Experimentally, unstrained In2S3 (P-3m1) has a = 3.8, c = 9.04 Å. Experimentally, unstrained In2S3 (γ, layered, P-3m1) has a density of 4.75 g/cm³ (stabilised with As). Within PBE+D3(BJ), trigonal In<sub>2</sub>S<sub>3</sub> (space group P-3m1) (-2% equibiaxial strain in (0001)) is found to have a lattice parameter a of 3.732 Å, a c lattice constant of 9.098 Å, a calculated density of 4.931 g/cm3, a ⟨d<sub>NN</sub>⟩ of 2.563 Å, a d<sub>min</sub>(S–first shell) of 2.503 Å and a longest S–neighbour distance in the first coordination sphere of 2.803 Å.

Within rVV10, MoSTe (space group P3m1) is found to have a lattice parameter a of 3.401 Å, a c lattice constant of 26.63 Å, a calculated density of 6.364 g/cm3, a ⟨d<sub>NN</sub>⟩ of 2.583 Å, a d<sub>min</sub>(Mo–first shell) of 2.457 Å and a longest Mo–neighbour distance in the first coordination sphere of 2.753 Å.

Within PBE, RbSrLaTeO<sub>6</sub> (space group F-43m) (at 6 GPa) is found to have a lattice parameter a of 8.488 Å, a calculated density of 5.817 g/cm3, a ⟨d<sub>NN</sub>⟩ of 2.187 Å, a d<sub>min</sub>(Sr–first shell) of 3.007 Å, a longest Sr–neighbour distance in the first coordination sphere of 3.007 Å and a relative volume change of -4.604 %.

Within PBEsol, WHfO<sub>4</sub> (space group Cmmm) (at 8 GPa) is found to have a lattice parameter a of 6.717 Å, a unit-cell edge length b of 6.878 Å, a c lattice constant of 2.987 Å, a calculated density of 10.26 g/cm3 and a ⟨d<sub>NN</sub>⟩ of 2.001 Å.

Li<sub>2</sub>SbNbO<sub>6</sub> (space group R-3) was studied in PBEsol, where its lattice parameter a equals 5.151 Å, its c lattice constant equals 13.75 Å, its calculated density equals 5.115 g/cm3 and its ⟨d<sub>NN</sub>⟩ equals 1.969 Å.

Experiment gives W2C (Pbcn) a = 4.719, b = 6.017, c = 5.181 Å (single crystal, single-crystal X-ray diffraction, on the paper's own axes). Experiment gives unstrained W2C (hexagonal) a density of 17.34 g/cm³ (theoretical density). W2C (space group Pbcn) (-0.8% uniaxial strain along [001]) was studied in PBEsol, where its lattice parameter a equals 4.727 Å, its unit-cell edge length b equals 6.053 Å, its c lattice constant equals 5.142 Å, its calculated density equals 17.14 g/cm3, its ⟨d<sub>NN</sub>⟩ equals 2.089 Å and its d<sub>min</sub>(C–first shell) equals 2.089 Å.

Within PBEsol, InGaPSb (space group R3m) (-0.75% equibiaxial strain in (0001)) is found to have a lattice parameter a of 4.207 Å, a c lattice constant of 20.82 Å, a calculated density of 5.265 g/cm3, a ⟨d<sub>NN</sub>⟩ of 2.469 Å, a d<sub>min</sub>(Ga–first shell) of 2.352 Å and a longest Ga–neighbour distance in the first coordination sphere of 2.606 Å.

Within r2SCAN+D3(BJ), Mo<sub>4</sub>Se<sub>3</sub>Te<sub>5</sub> (space group Pm) is found to have a lattice parameter a of 6.102 Å, a unit-cell edge length b of 3.411 Å, a c lattice constant of 13.70 Å, a calculated density of 7.332 g/cm3, a ⟨d<sub>NN</sub>⟩ of 2.652 Å and an angle β between the conventional lattice vectors a and c of 90.27 °.